Simulation summary

Task: estimate the r²SCAN+U result for tetragonal V3Tl4F10 (space group No. 139).
Answer: atomic volume 15.7 Å³/atom

Task: estimate the r2SCAN meta-GGA result for orthorhombic Ir6Ni5Fe (space group No. 71).
Answer: atomic volume 12.6 Å³/atom

Task: estimate the r2SCAN meta-GGA result for hexagonal GaAuCu6 (space group No. 187).
Answer: atomic volume 12.6 Å³/atom

Task: estimate the r2SCAN meta-GGA result for orthorhombic Zn5AuLa2 (space group No. 63).
Answer: atomic volume 20.8 Å³/atom

Q: What does r2SCAN meta-GGA give for tetragonal Ir4Mg2Sc2B (space group No. 139)?
A: The atomic volume is 15.2 Å³/atom.

Task: estimate the r2SCAN meta-GGA result for cubic WTaO6 (space group No. 225).
Answer: atomic volume 14.4 Å³/atom

Q: What does r²SCAN+rVV10 give for monoclinic C9H13NO6S (space group No. 4)?
A: The atomic volume is 9.2 Å³/atom.

Task: estimate the r²SCAN+rVV10 result for tetragonal AuGeSb2 (space group No. 122).
Answer: atomic volume 28.9 Å³/atom

Task: estimate the r2SCAN meta-GGA result for orthorhombic ReMg3N4 (space group No. 31).
Answer: atomic volume 12.9 Å³/atom

Task: estimate the r2SCAN meta-GGA result for monoclinic MnAgS2 (space group No. 12).
Answer: atomic volume 19.7 Å³/atom

Task: estimate the r2SCAN meta-GGA result for orthorhombic In3AuY2 (space group No. 25).
Answer: atomic volume 24.2 Å³/atom

Q: What does r2SCAN meta-GGA give for tetragonal Al5Rh4Zr (space group No. 123)?
A: The atomic volume is 14.3 Å³/atom.

Task: estimate the r2SCAN meta-GGA result for cubic RuNb15 (space group No. 221).
Answer: atomic volume 17.7 Å³/atom

Task: estimate the r2SCAN meta-GGA result for rhombohedral EuCs3F6 (space group No. 166).
Answer: atomic volume 26.1 Å³/atom

Task: estimate the r2SCAN meta-GGA result for monoclinic Hf2ScYAs4 (space group No. 10).
Answer: atomic volume 21.0 Å³/atom

Q: What does r2SCAN meta-GGA give for cubic InIrNiHf (space group No. 216)?
A: The atomic volume is 16.3 Å³/atom.

Q: What does r²SCAN+rVV10 give for monoclinic C4H5N5O2 (space group No. 14)?
A: The atomic volume is 9.6 Å³/atom.
When it is measured, the volume is 10.53 Å³/atom (298 K, diffraction).

Task: estimate the r2SCAN meta-GGA result for monoclinic Sn3Pd2Ca2 (space group No. 12).
Answer: atomic volume 23.2 Å³/atom

Q: What does r2SCAN meta-GGA give for MgZn2Ga (space group Cmcm)?
A: The atomic volume is 16.8 Å³/atom.

Q: What does r²SCAN+rVV10 give for orthorhombic BiAg2GeSe4 (space group No. 31)?
A: The atomic volume is 25.4 Å³/atom.

Q: What does r2SCAN meta-GGA give for Na3AgF7 (space group Cm)?
A: The atomic volume is 13.7 Å³/atom.

Q: What does r²SCAN+rVV10 give for C7H4O6Ru (space group P21/c)?
A: The atomic volume is 12.1 Å³/atom.

Task: estimate the r2SCAN meta-GGA result for tetragonal ZnMo4V5 (space group No. 123).
Answer: atomic volume 14.2 Å³/atom

Q: What does r2SCAN meta-GGA give for Cr2NiB2 (space group Immm)?
A: The atomic volume is 9.1 Å³/atom.

Q: What does r2SCAN meta-GGA give for hexagonal In5NiLa3 (space group No. 189)?
A: The atomic volume is 26.5 Å³/atom.

Q: What does r2SCAN meta-GGA give for MnRh3Zn2 (space group Cmmm)?
A: The atomic volume is 13.4 Å³/atom.

Task: estimate the r2SCAN meta-GGA result for Mg3Ga2Sn2 (space group C2/m).
Answer: atomic volume 23.2 Å³/atom

Task: estimate the r²SCAN+rVV10 result for monoclinic C5H3N3OS (space group No. 15).
Answer: atomic volume 11.7 Å³/atom
Measurements on it find a volume of 12.35 Å³/atom (153 K, diffraction).

Q: What does r2SCAN meta-GGA give for tetragonal Pd6MnTi (space group No. 123)?
A: The atomic volume is 14.8 Å³/atom.

Q: What does r2SCAN meta-GGA give for tetragonal Ga2Zn2Ba (space group No. 139)?
A: The atomic volume is 21.9 Å³/atom.

Task: estimate the r²SCAN+U+rVV10 result for triclinic C9H10CoO9 (space group No. 2).
Answer: atomic volume 9.2 Å³/atom

Q: What does r²SCAN+rVV10 give for monoclinic zirconium tetraiodide (space group No. 15)?
A: The atomic volume is 40.7 Å³/atom.